LDA predicts that the Si(Al) defect (12-fold site) in Al4Co (I4/mmm, no. 139) (1 in 36) has a DOS within ~0.4 eV of EF of 0.457 states/eV per atom. PBEsol gives In substituting for Ag (6-fold site) in Zr3Ag3S8 (R-3m) (1 in 6) a substitutional energy of -2.0 eV. rMGGAC predicts that a 2D form of ReTa2S5Se (Cm, no. 8) (1 layer) (remark: doubtful) has a work function of 6.1 eV. HSE06 predicts that Ge substituting for P in CsRbCd2P2 (P-3m1) (1 in 8) has a computed maximum gap around the Fermi energy of 0.403 eV and a computed highest occupied to lowest unoccupied eigenvalue gap of 0.000 eV. mTASK gives the (100) surface of MgCd2Hg2Se5 (I-4m2) (6.5 Å film) a computed lowest direct bandgap of 1.873 eV. r2SCAN+SOC predicts that the Te(Ir) defect in IrBa2O4 (I4/mmm, no. 139) (1 in 5) has a substitutional energy of -0.2 eV. PBEsol predicts that Sn2SiS4 (Cm, no. 8) (remark: doubtful: it relaxed to a cell whose proportions differ from the given one's by over 8%) has an atomic volume of 26 Å³ per atom. PET-MAD-S 1.6 (machine-learned potential) predicts that Sc3Pd2 (P4/mbm) (remark: without LO-TO splitting) has a maximum zone-center phonon frequency (no LO-TO splitting) of 212 1/cm. LDA gives In2MoNaF6 (P4/mmm, no. 123) a max. atomic spin moment ms of 2.340 μB. r2SCAN gives the Cr(Au)^0 defect (site 2 of 3) in Au5Cr (Cmmm, no. 65) (24-atom cell) a DOS within ~0.4 eV of EF of 0.389 states/eV per atom, a near-EF spin polarization of 6.09 %, a total spin magnetic moment of the cell of 4.401 μB and a max. atomic spin moment ms of 4.040 μB. OFR2 predicts that a neutral Rh-on-Zr antisite in ZrRhAl5 (P4/mmm) (28-atom cell, from the pure elements) (remark: doubtful: it includes the strain energy of another functional's geometry) has an energy of formation of 1.2 eV. r2SCAN predicts that the Cu(Ni) defect (site 2 of 2) in ZnNi6Ti (P4/mmm, no. 123) (1 in 24) has a unit-cell edge length a of 5.039 Å, a cell length c of 3.536 Å, an average distance from the dopant site to its 12 nearest neighbors of 2.526 Å and a per-atom volume change ΔV/V0 of 0.274 %. PBEsol predicts that Zn3S2Se (P3m1) has a unit-cell edge length a of 3.856 Å and a cell length c of 9.454 Å. HISS predicts that Sn2Ni3Cu2 (010) (Cm, no. 8) (3.9 Å film) has a work function of 4.6 eV. HSE06 gives B substituting for Cu in chalcopyrite CuAlSe2 (I-42d) (1 in 8) a computed maximum gap around the Fermi energy of 1.353 eV, a computed highest occupied to lowest unoccupied eigenvalue gap of 0.000 eV and a max. atomic spin moment ms of 0.000 μB. As measured, undoped CuAlSe2 (I-42d) has a band gap of 2.61 eV (diffuse reflectance). HSE06 gives Lu substituting for La in LaCo2 (P6/mmm) (1 in 8) (remark: doubtful: it includes the strain energy of another functional's geometry) a substitutional energy of -0.3 eV.